Computed values

Crystal & Space group & Case & Method & Remark & Result & expt. \\
\hline
yttrium aluminum carbide (Y$_5$Al$_3$C$_4$) & P4/mbm, tetragonal & - & r2SCAN+rVV10 & - & density 4.59 g/cm³; energy above competing phases 4 meV/atom; cohesive energy 5.86 eV/atom; states at Fermi level 0.35 per eV per atom & - \\
La2FeCrO6 & P21/c & - & HSE06 & - & calculated least direct gap 3.18 eV; density 6.71 g/cm³; energy above competing phases 10 meV/atom & - \\
Zr8CO3 & C2/m & (001) surface & r2SCAN & - & surface energy 1.8 J/m² & - \\
lead tin tungsten telluride (Pb$_8$Sn$_7$WTe$_{16}$) & Cm, monoclinic & (100) surface plane & r2SCAN+rVV10 & - & surface energy 0.4 J/m² & - \\
FeCoNi$_3$ intermetallic & Cm, monoclinic & - & r2SCAN & - & energy of formation -0.1 eV per atom & - \\
Ag2BiO3 & Pnn2 & - & r2SCAN+rVV10 & - & energy of formation -0.7 eV per atom & - \\
barium niobium sulfide (BaNbS$_3$) & P6$_3$/mmc, hexagonal & - & PBEsol & - & volume 22 Å³ per atom & - \\
beta-MgMoO4 & C2/m & - & r2SCAN & - & energy of a vacancy of O in a face 5.24 eV & - \\
zirconium zinc nitride (Zr$_3$ZnN) & Cmcm, orthorhombic & - & LDA & - & bulk modulus 152 GPa & - \\
ordered ScSe$_{0.25}$S$_{0.75}$ & Cmmm, orthorhombic & C$_{i}$ & r2SCAN & - & binding energy of one added C atom -2.86 eV; volume that one added C atom takes up 15.6 Å³; change of the cell's net moment with one C atom added 0.00 μB & - \\
lanthanum magnesium nickel oxide (La$_2$MgNiO$_6$) & R-3, rhombohedral & - & r2SCAN+U+rVV10 & - & net moment 0.0 μB per atom & - \\
Rh$_2$Ga$_5$ intermetallic & C2/c, monoclinic & - & r2SCAN & - & energy of formation -0.5 eV per atom & - \\
hexagonal antiperovskite Ba$_3$BiN & - & - & r2SCAN & - & density 6.13 g/cm³; energy above competing phases -136 meV/atom; cohesive energy 3.67 eV/atom & - \\
spinel Cu2GeO4 & I41/amd & - & r2SCAN & - & density 5.79 g/cm³; energy above competing phases 42 meV/atom; cohesive energy 4.47 eV/atom & - \\
ZnSnBiAs & Cc & - & r2SCAN+rVV10 & - & bulk modulus 51 GPa & - \\
Na$_2$CO$_3$ & C2/m, monoclinic & - & HSE06 & - & calculated band gap 6.0 eV & - \\
Cu$_2$HgGeSeS$_3$ & Cm, monoclinic & v$_{Hg}^{0}$, mercury chemical potential at its upper limit & r2SCAN & - & defect formation energy 0.7 eV & - \\
YPdCd$_2$ intermetallic & Cmcm, orthorhombic & - & RPBE & - & adsorption energy of N by RPBE -0.96 eV & - \\
Y$_4$Ni$_3$Ir intermetallic & Pmm2, orthorhombic & - & r2SCAN & - & shear modulus 28 GPa; Young's modulus 76 GPa & - \\
LaAgOSe & P4/nmm & - & r2SCAN+rVV10 & - & volume 20 Å³ per atom & - \\
barium strontium zirconium oxide (Ba$_4$SrZr$_5$O$_{15}$) & R-3m, rhombohedral & (01-18) surface plane & r2SCAN & - & surface energy 1.3 J/m² & - \\
Sr$_3$Al$_3$NbSi$_2$O$_{14}$ & P321, trigonal & - & HSE06 & - & energy of formation -3.1 eV per atom & - \\
barium strontium titanium oxide (Ba$_3$SrTi$_4$O$_{12}$) & I4mm, tetragonal & (310) surface plane & r2SCAN & a learned potential puts a cut that couldn't be used 0.13 J/m² lower & semilocal ionisation energy 5.70 eV; semilocal electron affinity 3.45 eV & - \\
strontium tin oxide (SrSn$_2$O$_3$) & Pnma, orthorhombic & (001) surface plane & r2SCAN & - & surface energy 0.5 J/m² & - \\
RbSnIO$_6$ & P6$_3$22, hexagonal & - & r2SCAN & - & density 4.61 g/cm³; energy above competing phases 25 meV/atom; cohesive energy 3.63 eV/atom & - \\
TiCu$_2$ intermetallic & Cmcm, orthorhombic & (010) surface plane, slab: large & r2SCAN & - & adsorption energy of F by r2SCAN -1.883 eV & - \\
zinc indium tin oxide (ZnIn$_2$SnO$_6$) & R3, rhombohedral & (11-20) surface plane & HSE06, as a correction to r2SCAN+rVV10 & from the mean of two faces 0.4 eV apart; about 0.9 eV less on a face of like energy; a learned potential puts a cut that couldn't be used 0.26 J/m² lower & ionisation energy by HSE06 8.60 eV; electron affinity by HSE06 at the most stable face 5.60 eV & - \\
tantalum molybdenum germanide (Ta$_{18}$MoGe$_{11}$) & P1, triclinic & NM calculation & r2SCAN & - & volume 17 Å³ per atom & - \\
4Hb-TaS$_2$ & - & - & r2SCAN & - & volume 20 Å³ per atom & TaS2 (Fmm2): volume = 35.06 Å³/atom (diffraction) \\
manganese platinum scandium oxide (MnPt$_{15}$Sc$_{16}$O$_{56}$) & R-3m, rhombohedral & - & r2SCAN & the magnetic order is undecided & largest atomic moment 2.58 μB; magnetisation 0.04 T & - \\
sodium lutetium sulfide (NaLuS$_2$) & R-3m, rhombohedral & - & HSE06 & - & calculated least direct gap 4.31 eV & - \\
Y$_{12}$Bi$_3$PO$_{28}$ & C2/m, monoclinic & - & r2SCANh & - & calculated band gap with spin-orbit coupling 2.74 eV; density 6.22 g/cm³; energy above competing phases 65 meV/atom & - \\